Computed values

Formula & Space group & System & Method & Remark & Result & measured \\
\hline
Nb2CP & P63/mmc & neutral P vacancy, 32-atom cell & r2SCAN meta-GGA & - & DOS near E$_{F}$ (about ±0.4 eV) 0.360 states/eV per atom & - \\
Na$_{2}$Al$_{2}$SSe$_{3}$ & #5 & antimony substitutional on sulfur, 1 in 6 & DFT-LDA & - & theoretical maximum gap around the Fermi energy 1.640 eV; theoretical HOMO-LUMO gap 0.331 eV & - \\
(001) In$_{2}$Cu$_{2}$Sn surface & #15 & 5.7 Å film & r2SCAN meta-GGA & - & DOS near E$_{F}$ (about ±0.2 eV) 0.404 states/eV per atom & - \\
Al$_{6}$C$_{3}$N$_{2}$ & #166 & fluorine substitutional on nitrogen, 1 in 8 & PBE0-1/3 & - & theoretical maximum gap around the Fermi energy 1.988 eV; theoretical HOMO-LUMO gap 1.988 eV & - \\
CaInAlF6 & P312 & neutral H interstitial, 27-atom cell, from the pure elements & DFT (PBEsol) & - & defect formation enthalpy ΔH$_{f}$ 1.71 eV & - \\
BaPtAl$_{6}$ & #123 & neutral aluminum-on-platinum antisite defect, 32-atom cell & DFT-LDA & - & DOS near E$_{F}$ (about ±0.4 eV) 0.267 states/eV per atom & - \\
CaRuPd$_{2}$Ga$_{4}$ & #166 & neutral calcium-site vacancy, 32-atom cell, from the pure elements & HSE06 hybrid DFT & doubtful: it includes the strain energy of another functional's geometry & defect formation enthalpy ΔH$_{f}$ 2.92 eV & - \\
stannite Cu2ZnSiTe4 & I-42m & Pt substituting for Si, 1 in 4 & r2SCAN meta-GGA & - & cell length a 6.012 Å; lattice constant c 11.74 Å; ⟨d$_{NN}$⟩ (dopant site, 4-fold coordination) 2.582 Å; change in cell volume per atom -0.206 % & - \\
Ba4SbBr5 & C2/m & (110) surface, 19.0 Å film & HSE12 & - & IP 4.34 eV & - \\
Hf$_{3}$Zr$_{3}$CN$_{3}$ & #8 & neutral zirconium-on-hafnium antisite defect (next to 3 C and 3 N), 30-atom cell & HSE06 hybrid DFT & - & DOS near E$_{F}$ (about ±0.4 eV) 0.375 states/eV per atom & - \\
VNi14Ge & P4/mmm & neutral O interstitial, 32-atom cell & r2SCAN meta-GGA & - & DOS near E$_{F}$ (about ±0.4 eV) 0.985 states/eV per atom; spin polarization around the Fermi energy -58.22 %; total spin magnetic moment of the cell 12.57 μ_B; largest local spin magnetic moment μ$_{spin}$ 0.846 μ_B & - \\
Ag$_{6}$GaAl & #123 & lithium substitutional on silver (next to 8 Ag and 4 Ga), 1 in 24 & r2SCAN meta-GGA & - & cell length a 4.063 Å; lattice constant c 8.076 Å; ⟨d$_{NN}$⟩ (dopant site, 12-fold coordination) 2.852 Å; change in cell volume per atom -0.671 % & - \\
CoCrP$_{2}$ & #11 & - & r2SCAN meta-GGA & - & atomic volume 11.6 Å3/atom & - \\
(311) L12 Pt$_{3}$Ag surface & #221 & 4.8 Å film & SOGGA & - & DOS near E$_{F}$ (about ±0.2 eV) 1.077 states/eV per atom & - \\
TaNb2W5 & I4/mmm & Sc substituting for Ta, 1 in 4 & r2SCAN meta-GGA & - & DOS near E$_{F}$ (about ±0.4 eV) 0.610 states/eV per atom & - \\
La$_{2}$Zn$_{2}$AsSbO$_{2}$ & #99 & cadmium substitutional on zinc, 1 in 8 & r2SCAN meta-GGA & - & cell length a 4.176 Å; lattice constant c 9.389 Å; ⟨d$_{NN}$⟩ (dopant site, 8-fold coordination) 2.863 Å; change in cell volume per atom 1.123 % & - \\
La$_{4}$Pt$_{3}$Au & #25 & neutral platinum-on-lanthanum antisite defect (next to 7 Pt), 32-atom cell, from the pure elements & HSE06 hybrid DFT & doubtful: it includes the strain energy of another functional's geometry & defect formation enthalpy ΔH$_{f}$ 1.94 eV & - \\
Fe$_{2}$Co$_{3}$Ni$_{2}$ & - & (100)-oriented slab, about 8 Å thick (on the ordered crystal's own axes), with Ru for the outermost Fe & DFT (PBEsol) & - & work function Φ 4.46 eV & - \\
(100) ScRu$_{2}$Ga$_{2}$ surface & #127 & 3.5 Å film & r2SCAN+SOC & - & work function Φ 4.30 eV & - \\
Sc$_{4}$P$_{3}$Te & #194 & neutral scandium-site vacancy (3-fold site), 48-atom cell, from the pure elements & DFT-LDA & doubtful: it includes the strain energy of another functional's geometry & defect formation enthalpy ΔH$_{f}$ 4.31 eV & - \\
Tl$_{2}$CrFeF$_{6}$ & #139 & zinc substitutional on thallium, 1 in 6 & r2SCANh & - & theoretical maximum gap around the Fermi energy 1.278 eV; theoretical HOMO-LUMO gap 0.000 eV; total spin magnetic moment of the cell 23 μ_B; largest local spin magnetic moment μ$_{spin}$ 3.735 μ_B & - \\
zinc-blende GaSb & F-43m & - & r2SCAN meta-GGA & - & cell length a 6.132 Å & a = 6.096 Å (zincblende, 298 K) \\
Ti$_{5}$Ir$_{6}$Zn & #12 & neutral zinc-on-iridium antisite defect (next to 4 Ir, 6 Ti and 2 Zn), 24-atom cell & optPBE-vdW & - & DOS near E$_{F}$ (about ±0.4 eV) 0.742 states/eV per atom & - \\
Ba2Ag2NiO2Se2 & I4/mmm & - & r2SCAN meta-GGA & - & cell length a 4.204 Å; lattice constant c 20.19 Å & a = 4.21, c = 19.888 Å (5 K, powder neutron diffraction) \\
AgCuO2 & P63/mmc & neutral Ag vacancy, 32-atom cell & r2SCAN meta-GGA & - & average outward displacement of the defect's nearest neighbors 0.016 Å; largest host-atom relaxation distance 0.019 Å & - \\
(10$\bar{1}$1) Ti$_{2}$N surface & #162 & 6.5 Å film & r2SCAN meta-GGA & - & DOS near E$_{F}$ (about ±0.2 eV) 0.784 states/eV per atom & - \\
HfAgZn & - & (11$\bar{2}$0)-oriented slab, about 9 Å thick & DFT (PBEsol) & - & DOS near E$_{F}$ (about ±0.2 eV) 0.992 states/eV per atom & - \\
Ti$_{2}$WAl & #225 & - & r2SCAN+SOC & doubtful: it includes the strain energy of another functional's geometry & E$_{f}$ -0.27 eV/atom & - \\
Rb$_{3}$TaSe$_{2}$Po$_{2}$ & #42 & - & SCAN+rVV10 & - & theoretical VBM–CBM gap 1.68 eV & - \\
Ta$_{5}$As$_{2}$P$_{3}$ & #187 & aluminum substitutional on arsenic, 1 in 6 & PET-OMat-S (machine-learned potential) & - & energy of substitution 1.90 eV & - \\
Ta2Mo2SSe7 & Pm & I substituting for Se (site 4 of 7), 1 in 14 & HSE06+D3(BJ) & - & DOS near E$_{F}$ (about ±0.4 eV) 0.256 states/eV per atom & - \\
V$_{12}$Mo$_{2}$SiGe & #202 & - & r2SCAN meta-GGA & - & DOS near E$_{F}$ (about ±0.4 eV) 0.886 states/eV per atom; energy relative to the composition-weighted average of V$_{6}$MoSi and V$_{6}$MoGe in their Pm$\bar{3}$ forms -0.468 meV per atom & - \\